DFT results

With r²SCAN+SOC, we obtain for SnC in R3m a theoretical min. direct gap of 1.029 eV.
Calculations on CaAs2O4 in I4/mmm with DSH yield a theoretical min. direct gap of 2.462 eV.
In the lab, Sn3SSe5 (alloy, P-3m1) shows an optical gap of 1.41 eV (300 K, piezoreflectance). With MGGAC, we obtain for Sn3SSe5 in Cm a theoretical min. direct gap of 1.553 eV.
With HSE06, we obtain for NaBrF2 in R-3m, no. 166 (pressure: 15 GPa) a theoretical min. direct gap of 2.290 eV.
Calculations on Ag2VPO6 in C2/m (+2% biaxial strain in the (100) plane, other dimensions held) with RS-DDH yield a theoretical min. direct gap of 3.898 eV.
Calculations on a 2D sheet of InGa2TeSe2 with SCAN yield a theoretical min. direct gap of 1.548 eV.
Calculations on ZrPt3S8 in P-3m1 with v2-sregTM yield a theoretical min. direct gap of 0.992 eV.
With optB88-vdW, we obtain for Ge2H2Cl4 in P2_1/c, no. 14 a theoretical min. direct gap of 4.137 eV.
Calculations on ordered PbS0.4Se0.2Te0.4 in I4mm, no. 107 (pressure: 6 GPa) with GW (G0W0 from HSE06) (remark: doubtful) yield a theoretical min. direct gap of 0.319 eV.
Calculations on tetragonal CHN with LDA yield a theoretical min. direct gap of 6.089 eV.
Calculations on Cd3Pb2Se4Te in R3m, no. 160 with HISS+SOC yield a theoretical min. direct gap of 0.791 eV and a hole conductivity effective mass (directional harmonic mean) of 0.300 mₑ.
With HSE06+D3, we obtain for Sc4Se3Te3 in R-3m a theoretical min. direct gap of 1.952 eV.